DFT results

Ti2Ru4PtAl3 in R3m; PET-OMat-S (machine-learned potential) (remark: without LO-TO splitting); top zone-centre optical mode 320 cm⁻¹
Ba$_2$ZrSnO$_6$ in P4/mmm, no. 123, under uniaxial strain of -1.5% in the [001] direction; DFT (PBEsol); static dielectric constant 33.2
Mn3Ni2Si in Fd-3m, +1.5% biaxial strain in the (001) plane, other dimensions held; DFT (PBEsol); theoretical bandgap 0.00 eV
MgSn3O4 in Pm, at 2 GPa; DFT (PBE); average electron effective mass 0.52 mₑ
α-manganous sulfate, +0.75% (100) biaxial strain; DFT-LDA; hole effective mass (harmonic mean over directions) 1.232 mₑ; maximum atom-resolved spin moment 4.831 Bohr magnetons [lab value: unstrained MnSO4 (Cmcm): ordered moment = 4.8 μB (for Mn, 4.2 K, neutron powder diffraction)]
aluminum(III) oxide in R3m, no. 160, +1.5% (0001) biaxial strain; r2SCAN meta-GGA (remark: without LO-TO splitting); top zone-centre optical mode 804 cm⁻¹ [lab value: unstrained Al2O3 (corundum, R-3c): highest zone-centre phonon = 751 cm⁻¹ (ceramic, Raman backscattering)]
Co$_4$InPb$_4$ in Fmmm, no. 69; DFT (PBE); maximum atom-resolved spin moment 0.550 Bohr magnetons
CaGa$_4$O$_7$ in C2/c, no. 15, under uniaxial strain of -3% in the [001] direction; DFT (PBE); cell parameter a 13.35 Å; b lattice parameter 9.320 Å; length of lattice vector c 5.517 Å; crystallographic density D$_x$ 4.293 g/cm3; mean NN distance 1.886 Å; distance from gallium to the closest atom in its first coordination shell 1.824 Å